DFT results

- FeBaSeO₆ [P312], on the lattice of BaFeTeO6: HSE06 maximum atom-resolved spin moment 2.107 Bohr magnetons
- FeCaOTe [P2₁/m], +1% biaxial strain in the (001) plane: B3PW91 maximum atom-resolved spin moment 3.494 Bohr magnetons
- CuCr2SnO6 [R3]: HSE06 maximum atom-resolved spin moment 2.894 Bohr magnetons
- Pt₃NiSrS₅O₃ [Cm]: HISS maximum atom-resolved spin moment 1.609 Bohr magnetons
- InCr4NiSe8 [F-43m]: HSE06 (remark: doubtful) maximum atom-resolved spin moment 3.210 Bohr magnetons
- rubidium cobalt fluoride [P3̄m1]: PBE+U maximum atom-resolved spin moment 2.820 Bohr magnetons; vs measured: RbCoF3 (phase not stated): ordered moment = 3 μB (for Co, 4.2 K)
- Rb₂UBr₆ (rubidium uranium bromide) [Fm3̄m], +3% biaxial strain in the (001) plane: PBEsol+SOC maximum atom-resolved spin moment 1.658 Bohr magnetons, magnitude of the largest atomic orbital magnetic moment 3.353 Bohr magnetons
- CoCaS₂O₈ [C2/m], +0.5% uniaxial strain along [100]: HSE06 maximum atom-resolved spin moment 2.771 Bohr magnetons, strain-induced change in total energy 0.007 meV atom⁻¹, σ (uniaxial, tension positive) 0.389 GPa
- H4CuO2Cl2 [Pmna], at 2.5 GPa: TASK maximum atom-resolved spin moment 0.668 Bohr magnetons
- CuF2 [Cmce]: HSE06+D3(BJ) (remark: not the ground state) maximum atom-resolved spin moment 0.829 Bohr magnetons; vs measured: CuF2 (monoclinic distorted rutile, P21/c): ordered moment = 0.75 μB (for Cu, neutron powder diffraction)
- alpha-MnMoO4-type CrVO4 [C2/m], at 4.5 GPa: LDA+U maximum atom-resolved spin moment 2.715 Bohr magnetons; vs measured: CrVO4 (Cmcm) at ambient pressure: ordered moment = 2.1 μB (for Cr, 4.2 K)
- Sr₂HfNiO₆ (strontium hafnium nickel oxide) [P4/mmm], -0.75% biaxial strain in the (110) plane: HSE06 maximum atom-resolved spin moment 0.995 Bohr magnetons
- C26H12Br4FeO2S12 [C2/c]: HSE06+D3(BJ) maximum atom-resolved spin moment 3.988 Bohr magnetons
- nickel(II) titanate [R3̄], R-3 order with 62% unlike pairs: r2SCAN (remark: not the ground state) maximum atom-resolved spin moment 1.636 Bohr magnetons, relative energy vs. the R3̄ ordering with 25% heteroatomic pairs 70.07 meV atom⁻¹; vs measured: NiTiO3 (ilmenite, R-3): ordered moment = 2.25 μB (for Ni)
- Mn₃FePb₂F₁₂ (manganese iron lead fluoride) [C2]: PBE0 maximum atom-resolved spin moment 4.455 Bohr magnetons
- MnCaTeSO₈ [P3m1]: PBEsol maximum atom-resolved spin moment 4.373 Bohr magnetons
- plutonium triiodide, nanosheet: HSE12 maximum atom-resolved spin moment 5.017 Bohr magnetons
- CsCrTe₂ (cesium chromium telluride) [R3m], +1% biaxial strain in the (0001) plane, other dimensions held: PBEsol maximum atom-resolved spin moment 3.100 Bohr magnetons, MCA energy (positive for easy-axis anisotropy) 0.047 meV atom⁻¹, magneto-crystalline anisotropy energy (MAE) per volume (positive values favour an easy axis) 0.239 MJ/m³, m_L (most magnetic element) 0.034 Bohr magnetons, strain-induced change in total energy 1.519 meV atom⁻¹, direction-averaged in-plane stress σ_ip (positive for tension) 0.815 GPa
- manganese(II) oxide [Cm], at 6 GPa: PBEsol maximum atom-resolved spin moment 3.916 Bohr magnetons; vs measured: MnO (Fm-3m) at ambient pressure: ordered moment = 5 μB (for Mn, neutron diffraction)
- RbMgCrBr₆ (rubidium magnesium chromium bromide) [P312]: PBEsol+U+SOC maximum atom-resolved spin moment 3.248 Bohr magnetons, magnitude of the largest atomic orbital magnetic moment 0.019 Bohr magnetons
- manganese hexafluorozirconate [R3̄]: mBEEF maximum atom-resolved spin moment 4.665 Bohr magnetons
- MgCrF₆ (magnesium chromium fluoride) [R3̄]: HSE06 maximum atom-resolved spin moment 1.928 Bohr magnetons
- Hf₃NbCu₄ intermetallic [P4/mmm]: HLE17 (remark: doubtful) maximum atom-resolved spin moment 0.580 Bohr magnetons
- double perovskite MoFePb₂O₆, on the lattice of Ba2FeMoO6: HSE06 (remark: doubtful) maximum atom-resolved spin moment 4.077 Bohr magnetons
- CrCsSO₆ [P312], spins 120° spiral: PBEsol maximum atom-resolved spin moment 0.966 Bohr magnetons, energy relative to the ferromagnetically initialized state -5.631 meV per Cr atom
- TlFeCl₆ (thallium iron chloride) [R3̄]: r2SCAN maximum atom-resolved spin moment 3.957 Bohr magnetons
- C₁₂H₁₁Cl₃CoN₆ [P1̄], at 0.5 GPa: rVV10 maximum atom-resolved spin moment 2.342 Bohr magnetons
- FeSbO4 [I41md], spins ferromagnetic: HSEsol maximum atom-resolved spin moment 2.847 Bohr magnetons
- ZnMnPb₂O₂SeS [P3m1]: vdW-DF-cx maximum atom-resolved spin moment 4.432 Bohr magnetons
- C14H16Cu2N8S4 [P-1]: LDA maximum atom-resolved spin moment 0.413 Bohr magnetons
- Mn2CuGe [P4/mmm], spins 90° spiral: LDA maximum atom-resolved spin moment 2.373 Bohr magnetons, E − E(FM start) 54.81 meV per Mn atom
- Mn₂MoN (manganese molybdenum nitride) [R3m]: HISS maximum atom-resolved spin moment 3.088 Bohr magnetons